LDA gives 3R-InSe (ε$_{biax}$ = -3% in the (0001) plane) a calculated band gap E$_g$ of 0.74 eV. As measured, unstrained InSe (R3m) has a band gap of 1.35 eV (at an unstated temperature, from exciton peaks in transmission).
SevenNet-0 (machine-learned potential) predicts that SrNbP2O8 (space group C2/m) has an atomic volume of 14.1 Å³/atom.
HSE06 gives CaTlO6I (space group P312) (on the lattice of BaTlO6I) a calculated smallest direct gap of 2.873 eV.
PBEsol on HSE06 bands+SOC gives MgZnO2 (space group C2/m) (-1% uniaxial strain along [010]) an orientation-averaged electron mobility at room temperature of 261.9 cm²/Vs, a μ$_n$ (∥ stress, 300 K) of 257.4 cm²/Vs and an electron mobility μ$_e$ at room temperature averaged over directions normal to the stress axis of 264.1 cm²/Vs.